DFT results

rock-salt RbBr in Fm-3m, cubic by r2SCAN => mean atomic volume 42 A^3/atom [expt.: volume = 40.65 Å³/atom (diffraction)]
PbSe (lead selenide) in Cmcm, orthorhombic, ε_[100] = -1.2%, uniaxial by LDA => mean atomic volume 27 A^3/atom [expt.: unstrained PbSe (Fm-3m): volume = 28.71 Å³/atom (diffraction)]
Sn7Si5 (tin silicide) in P3m1, trigonal, (0001) in-plane biaxial strain of -3% by revPBE => mean density of states in a window of roughly ±0.4 eV centred on EF 0.162 states/eV per atom
AlGaZnO4 (aluminum gallium zinc oxide) in R3m, rhombohedral, ε_[11-20] = +3%, uniaxial by PBE (remark: doubtful) => hole eff. mass (directional harmonic avg.) 1.234 m_e
SnTiO4 (tin titanium oxide) in P63, hexagonal by rigid-ion Morse (force field) (remark: doubtful) => mean atomic volume 26 A^3/atom
ordered PtGe0.25Si0.75 in Pm, monoclinic, ε_[100] = -1.2%, uniaxial by PBE => mean density of states in a window of roughly ±0.2 eV centred on EF 0.228 states/eV per atom, E_strain 1.240 meV atom⁻¹, uniaxial stress (+ tensile, − compressive) -2.063 GPa
NaCuHg intermetallic in P-6m2, hexagonal by PBEsol (remark: doubtful) => mean density of states in a window of roughly ±0.2 eV centred on EF 0.288 states/eV per atom, mean Fermi speed 9.678 10⁵ m/s
Y2Al5BN8 in P3m1, trigonal, at a pressure of 9 GPa by PBE+D2 => calculated min. direct gap 2.449 eV